Simulation summary

At the r2SCAN+SOC level, rhombohedral CsHoSe2 [R-3m] shows a hole mass (harmonic mean over directions) of 0.416 m_e, a largest spin moment on one atom of 3.760 μB and a largest orbital moment on one atom, in size of 0.988 μB.
At the GW (G0W0@r2SCAN) level, orthorhombic TiCu2BaS4 [I222] (at 3 GPa) shows a calculated band gap of 1.4 eV.
According to PBEsol, Pr2Fe2O3Se2 [I4/mmm] (+1.5% biaxial strain in the (001) plane) has a net magnetic moment of 1.2 μB per atom.
At the LDA level, hexagonal SnGe2 [P6_222] shows a volume of 21 Å³ per atom.
According to HSE06, tetragonal TiHf2Ge2 [P4/mbm] has a density of states within about 0.2 eV of the Fermi level of 0.546 states/eV per atom.
At the r2SCAN level, Hf3TiC3N [Amm2] shows a volume of 12 Å³ per atom.
At the rev-vdW-DF2 level, hexagonal NbS [P-6m2] (+1.5% uniaxial strain along [1-100]) shows a volume of 16 Å³ per atom. In the lab, unstrained NbS (P-6m2) shows a volume of 15.55 Å³/atom (diffraction).
At the r2SCAN level, tetragonal RuTa (-1.5% uniaxial strain along [001]) shows a density of states within about 0.2 eV of the Fermi level of 0.936 states/eV per atom, a mean Fermi velocity of 4.960 10⁵ m/s, an energy relative to the unstrained cell of 2.919 meV/atom and a uniaxial stress, positive in tension of -3.683 GPa.
At the r2SCAN level, tetragonal ScLuSi [I4/mmm] (-2% biaxial strain in the (001) plane) shows a density of states within about 0.2 eV of the Fermi level of 1.022 states/eV per atom, an energy relative to the unstrained cell of 10.45 meV/atom and a mean in-plane stress, positive in tension of -3.610 GPa.
According to rMS-RPBEl, tetragonal Fe3CrV4 [P4/mmm] (remark: doubtful: it includes the strain energy of another functional's geometry) has a formation energy of -0.1 eV per atom.
At the N12-SX level, trigonal SnPb3Cd2S6 [P3m1] (on the lattice of Mg2Pb3SnS6) shows a calculated smallest direct gap of 0.968 eV.
According to rVV10, orthorhombic MnO3Cl [Cmc2_1] (at 6 GPa) has a volume of 14 Å³ per atom.
According to PET-OMAD-S (machine-learned potential), cubic Ga4HfSc [F-43m] has a lowest optical phonon at the zone centre (negative if imaginary) of 67.75 cm⁻¹.
According to PBEsol, TaCo2 [Fd-3m] (-4.5% uniaxial strain along [111], other dimensions held) has a density of states within about 0.2 eV of the Fermi level of 1.396 states/eV per atom, a spin polarisation near the Fermi level of -12.58 %, a largest spin moment on one atom of 0.341 μB, an energy relative to the unstrained cell of 42.26 meV/atom and a uniaxial stress, positive in tension of -25.93 GPa.
According to PET-OMat-S (machine-learned potential), tetragonal InGaFe6 [P4/mmm] has a bulk modulus of 127 GPa.
According to r2SCAN, Pb5Si8C [R3m] has a density of states within about 0.4 eV of the Fermi level of 0.372 states/eV per atom.
At the HSE06 level, orthorhombic Ti2ZrBa3O9 [Amm2] shows a calculated band gap of 3.5 eV.
According to HSE06, tetragonal AlCu3Ni [I4mm] (at 5 GPa) has a calculated band gap of 0.0 eV.
At the BLYP level, orthorhombic Ni2Co3GeSi4 [Amm2] (remark: doubtful: it includes the strain energy of another functional's geometry) shows a formation energy of 0.1 eV per atom.
At the r2SCAN level, tetragonal Ag2Au5Zr [I4/mmm] shows a calculated band gap of 0.0 eV.
According to HSE06, orthorhombic Pt2PdCo3 [Amm2] has a density of states within about 0.2 eV of the Fermi level of 0.349 states/eV per atom, a spin polarisation near the Fermi level of -34.15 % and a largest spin moment on one atom of 2.384 μB.
According to PBEsol, hexagonal BiCu2Ba2As [P-6m2] (P-6m2 order with 50% unlike pairs) has a density of states within about 0.4 eV of the Fermi level of 0.254 states/eV per atom and an energy relative to the P-6m2 order with 0% unlike pairs of -13.30 meV/atom.
At the LDA level, rhombohedral MoS2 [R-3m] (on the lattice of NbS2) shows a density of states within about 0.2 eV of the Fermi level of 0.457 states/eV per atom and a mean Fermi velocity of 2.901 10⁵ m/s.
According to HSE03, tetragonal PbPd2Sc2 [P4/mbm] (+3% biaxial strain in the (110) plane) has a calculated band gap of 0.0 eV.